DFT results

Within r2SCAN, MgO$_4$Zn$_3$ (Pm-3m) is found to have a total magnetic moment per atom of 0.00 Bohr magnetons per atom.

Within r2SCAN+rVV10, Cl$_3$RbSr(10-17) surface (R-3) (remark: perhaps lowered by a distortion) is found to have a surface energy of 0.23 J/m2.

Within derived from r2SCAN and from AFQMC on cohesion (with the RPA's size correction), 3C-silicon carbide (F-43m) is found to have an AFQMC cohesive energy density of 0.626 eV/Å³.

Within r2SCAN, Mn$_2$RaSb$_2$ (I4/mmm) is found to have a maximum local moment m$_{max}$ of 4.18 Bohr magnetons, a J$_s$ of 0.00 T and an energy gain of the FM state over the most stable alternative spin configuration of -304 meV per magnetic atom.

spinel Y2MgS4 (Fd-3m) was studied in diffusion Monte Carlo on cohesion (with LDA's fixed nodes, against r2SCAN), where its DMC correction to E$_{coh}$ equals 0.03 eV/atom.

CaNaO$_9$P$_3$ (P-1) was studied in HSE06, where its theoretical E$_g$ equals 7.60 eV.

Within HSE06, BaBe$_2$N$_2$ (I4/mcm) is found to have a theoretical E$_g$ of 2.32 eV.

tetraarsenic pentasulfide (P2$_1$/m) was studied in r2SCAN+rVV10, where its cell volume per atom equals 25.1 Å³/atom. Experimentally, it has a volume of 25.17 Å³/atom (diffraction).